SiSn (Imm2) was studied in LDA, where its lattice parameter along the a axis equals 4.172 Å, its b-axis lattice constant equals 4.221 Å, its unit-cell parameter c equals 17.88 Å, its volumetric mass density equals 4.645 g/cc and its average nearest-neighbour interatomic distance equals 2.521 Å.

In experiments on SnO2 (P42/mnm), the volume is 11.92 Å³/atom (diffraction). rutile tin dioxide (P4$_{2}$/mnm) was studied in WC, where its cell volume per atom equals 12.6 Å3/atom.

Ti3VSi8 (C222) (+2% biaxial strain in the (001) plane, other dimensions held) was studied in LDA, where its mean density of states in a window of roughly ±0.4 eV centred on E$_{F}$ equals 0.357 states/eV per atom.

Within PBE+D3(BJ), Hf2S3Se (P3m1) (remark: without LO-TO splitting) is found to have a top zone-centre optical mode of 326 cm^-1.

Within PBE, NiFeB$_{2}$ (Imma) is found to have a mean density of states in a window of roughly ±0.2 eV centred on E$_{F}$ of 0.401 states/eV per atom, a spin polarization near E$_{F}$ of -42.10 % and a max. atomic spin moment m$_{s}$ of 0.864 μ_B.

zabuyelite (lithium carbonate) (C2/c) (-0.75% (100) biaxial strain) was studied in PBEsol (remark: doubtful), where its hole effective mass m$_{h}$* harmonically averaged over directions equals 5.215 mₑ.

orthorhombic copper germanium selenide (-1% (001) biaxial strain) was studied in PBE, where its mean density of states in a window of roughly ±0.2 eV centred on E$_{F}$ equals 0.168 states/eV per atom, its E(ε) − E(0) equals 1.011 meV/atom and its average in-plane normal stress (+ tensile, − compressive) equals -0.708 GPa.

In the lab, RuO2 (tetragonal, P42/mnm) shows a formation enthalpy of -305 kJ/mol (298 K). pyrite-type ruthenium(IV) oxide was studied in SevenNet-0 (machine-learned potential), where its enthalpy of formation equals -0.96 eV/atom.

GeSiO$_{4}$ (P2/m) was studied in rigid-ion Morse (force field), where its cell volume per atom equals 8.9 Å3/atom.

Hg$_{3}$MgTe$_{4}$ (Pm) was studied in PBEsol, where its enthalpy of formation equals -0.30 eV/atom.

SnSi3 (Fmm2) (+1.5% biaxial strain in the (010) plane) was studied in r2SCAN (remark: doubtful: the gap is so narrow that the bands may be crossed or inverted), where its theoretical band gap equals 0.14 eV.

Hf2ZrNbN4 (Cmmm) (-3% uniaxial strain along [001]) was studied in r2SCAN, where its theoretical band gap equals 0.00 eV.

Within r2SCAN, Sc$_{2}$YN$_{3}$ (Immm) (-0.5% uniaxial deformation along [100]) is found to have a theoretical smallest valence-to-conduction band gap at the same k-point of 0.960 eV.

Ti (titanium) (P6/mmm) (+0.5% uniaxial deformation along [11$\bar{2}$0]) was studied in spline MEAM (force field) (remark: without LO-TO splitting), where its top zone-centre optical mode equals 212 cm^-1.

Within SevenNet-l3i5 (machine-learned potential), CsPbCl$_{3}$ (cesium lead chloride) (R3m) (-0.5% (0001) biaxial strain) (remark: doubtful) is found to have a minimum optical phonon frequency ω$_{min}$ at the Γ point (imaginary modes negative) of 17.08 cm^-1.

Sn$_{3}$Si$_{2}$C$_{3}$ (Amm2) was studied in PBE, where its cell volume per atom equals 18.5 Å3/atom.

Within PBE, In$_{6}$PAs$_{4}$Sb (R3) is found to have a cell volume per atom of 30.1 Å3/atom.

Within PBE, HfSi$_{3}$C$_{2}$Ge$_{2}$ (P3m1) is found to have a lattice parameter along the a axis of 3.224 Å, a unit-cell parameter c of 13.62 Å, a volumetric mass density of 5.854 g/cc, an average nearest-neighbour interatomic distance of 2.125 Å, a distance from hafnium to the closest atom in its first coordination shell of 2.236 Å and a distance from Hf to its farthest first-shell neighbor of 2.236 Å.

Within PBEsol, WMo3SeTe7 (P3m1) is found to have a theoretical smallest valence-to-conduction band gap at the same k-point of 0.646 eV.

SnPb$_{2}$Ge (P$\bar{4}$m2) (-2% uniaxial deformation along [110]) was studied in r2SCAN, where its cell volume per atom equals 35.1 Å3/atom.

AlMn$_{2}$P$_{3}$ (P$\bar{6}$m2) (at 9 GPa) was studied in PBEsol, where its mean density of states in a window of roughly ±0.2 eV centred on E$_{F}$ equals 0.727 states/eV per atom.

Within r2SCAN, HfV4C3 (P63/mmc) (-1% uniaxial strain along [0001]) is found to have a mean density of states in a window of roughly ±0.4 eV centred on E$_{F}$ of 0.671 states/eV per atom, an E(ε) − E(0) of 1.365 meV/atom and a uniaxial stress (tension positive) of -3.559 GPa.

Within PET-OMAD-S+D3(BJ) (machine-learned potential), BaK2S2 (P-3m1) (-0.5% uniaxial strain along [11-20]) is found to have a cell volume per atom of 30.1 Å3/atom.

A sheet of NaNbCl6 was studied in r2SCAN+D3(BJ)-ATM, where its electron affinity equals 5.38 eV.